Simulation summary

## tetragonal TiW7 (P4/mmm)
r²SCAN with the coupling to phonons results
electronic specific heat coefficient γ calculated with r2SCAN: 7.59 mJ/(mol K²)

## scheelite-type CaMoO4 (I41/a)
Boltzmann equation in r²SCAN results
off-diagonal fraction κ_OD/κ_L at 300 K (BTE, r2SCAN): 10.85 %
max/min LTC anisotropy at 300 K (DFT-r2SCAN + BTE): 1.09
κ_lat along the lowest-conductivity axis (T = 300 K, BTE, r²SCAN): 3.31 W/mK
mean relative spectral width of the phonon modes at 300 K from Boltzmann transport theory at the r²SCAN level: 2.42 %
directionally averaged lattice contribution to the thermal conductivity at 300 K (DFT, r2SCAN): 3.5 W/mK
lab value: thermal conductivity = 0.04 W/(cm K), or 4 W/(m K) (scheelite, single crystal)

## rhombohedral Ca4PdO6 (R-3c)
DFT (r2SCAN) results
B_0: 120 GPa

## trigonal YHf2N3 (P-3m1)
DFT (r2SCAN) results
electrical resistivity due to phonon scattering at 300 K in the direction of highest conductivity, calculated with r²SCAN: 14.83 μΩ·cm

## monoclinic Mg3ZnGa3 (C2/m)
DFT-PBEsol results
calculated density: 4.38 g/cm3
signed distance to the hull of all other phases (positive above): 24 meV per atom
DOS(E_F): 0.30 per eV per atom

## Li2MgCdP2 (I-42d)
DFT (r2SCAN) results
cell volume per atom: 18.4 A^3/atom

## ZrTaC2 (R-3m)
anisotropic Eliashberg theory in PBEsol results
T_c obtained by solving the anisotropic Eliashberg equations: 2.6 K

## orthorhombic Li5AsSe4Br2 (Amm2), (1 0 0) facet
r²SCAN+rVV10 results
surface energy per unit area: 0.33 J m-2

## Ag2CuAsS4 (I-4)
an independent-particle absorption spectrum (r²SCAN, shifted to HSE06's gap) results
calculated blueshift of the optical absorption onset from the electronic band gap: 0.02 eV

## La3InTe6 (Pnnm)
TASK results
calculated band gap E_g: 1.10 eV

## orthorhombic Bi4O4Se3 (Amm2)
rev-vdW-DF2 results
cell volume per atom: 19.9 A^3/atom

## tetragonal MgBeTe2 (I-42d)
DFT (r2SCAN) results
largest eigenvalue of κ_lat (r2SCAN, phonon BTE, T = 300 K): 16.72 W/mK

## wurtzite BeO (P63mc)
DFT (r2SCAN) results
largest eigenvalue of κ_lat (r2SCAN, phonon BTE, T = 300 K): 380.94 W/mK

## ErFe3(BO3)4 (R32)
r²SCAN+U results
B_0: 184 GPa

## orthorhombic Li2Co(CO3)2 (Fdd2)
r²SCAN+U results
net magnetization: 0.00 μB/atom

## tetragonal Sm2Bi2Ti3O12 (I4/mmm)
hybrid DFT (HSE06) results
remark: 4f levels left out
calculated band gap E_g: 3.66 eV

## tetragonal Sc4Pd3Cu (P4/mmm)
DFT (r2SCAN) results
calculated density: 6.62 g/cm3
signed distance to the hull of all other phases (positive above): -1 meV per atom
cohesive energy: 4.79 eV/atom
DOS(E_F): 0.58 per eV per atom

## monoclinic AuAsS (P21/m)
HSE06 with spin-orbit coupling results
spin splitting at the bottom of the conduction band with the HSE06 hybrid functional: 0.000 meV
HSE06 band gap including spin-orbit coupling: 0.44 eV
HSE06 spin splitting at the valence band maximum: 0.000 meV
HSE06 k-linear spin-splitting coefficient at the VBM: 0.00 eV Å
linear spin-splitting coefficient at the conduction band minimum (HSE06): 0.00 eV Å
offset of the smallest direct gap above the band gap from the HSE06 hybrid functional with spin-orbit interaction: 0.38 eV

## Ba2S (P4/nmm)
DFT (r2SCAN) results
shear modulus μ: 14 GPa
Young's modulus: 34 GPa

## Zr2Pd2Au (Cmcm), (010) surface
DFT (r2SCAN) results
workfunction: 4.08 eV

## RaSr2MgSi2O8 (P-3m1)
DFT (r2SCAN) results
shear modulus μ: 68 GPa
Young's modulus: 170 GPa

## orthorhombic Rh2SnSi (Pmmn)
G0W0@r²SCAN results
G0W0 electron lifetime at 2 eV: 11.8 fs
electron IMFP at 2 eV (G0W0): 8.0 nm
electron IMFP at 5 eV (G0W0): 1.8 nm
inelastic lifetime τ of 2 eV holes in the G0W0 approximation: 9.8 fs
hole IMFP at 2 eV (G0W0): 2.3 nm

## monoclinic (CH8N5)(C4N5) (P21)
DFT (r2SCAN) results
net magnetization: 0.00 μB/atom

## stannite Cu2ZnSnSe4
DFT (r2SCAN) results
net magnetization: 0.00 μB/atom

## SmMoO4F (P21/c)
DFT (r2SCAN) results
remark: with a line 99% as strong at 324 cm⁻¹
phonon frequency ω of the strongest Raman-active mode with 120 < ω < 400 cm⁻¹: 353 cm^-1

## Gd4Te7 (Pban)
DFT (r2SCAN) results
shear modulus μ: 31 GPa
Young's modulus: 78 GPa

## delafossite AgFeO2 (R-3m)
r²SCAN+U results
B_0: 149 GPa

## orthorhombic SiAs2
r²SCAN+rVV10 results
remark: without LO-TO splitting
highest Γ-point phonon frequency: 445 cm^-1

## rhombohedral Mn2SiO4 (R-3)
DFT (r2SCAN) results
cell volume per atom: 13.4 A^3/atom
lab value: Mn2SiO4 (Pnma): volume = 11.62 Å³/atom (diffraction)

## hexagonal Sr3Pd2P3 (P-62m)
DFT (r2SCAN) results
net magnetization: 0.00 μB/atom

## rhombohedral LiCa3OsO6 (R-3c), double counting: following, kelvin: 600, wavelength: 200
r²SCAN+DMFT at 600 K with no U on the anions results
DMFT-calculated reflectivity R at λ = 200 nm: 13 %
DMFT absorption coefficient at 200 nm: 12.9 per μm
photon energy at which an insulator's DMFT absorption coefficient reaches 5 μm⁻¹: 0.7 eV
solar absorptance α_s of the 200 nm insulating film (DMFT): 45 %

## HfTa3C2 (P3m1)
Meep, on r²SCAN results
wire-grid polarizer extinction ratio at 365 nm: 30.9 dB
365 nm transmittance as a wire-grid polarizer: 65 %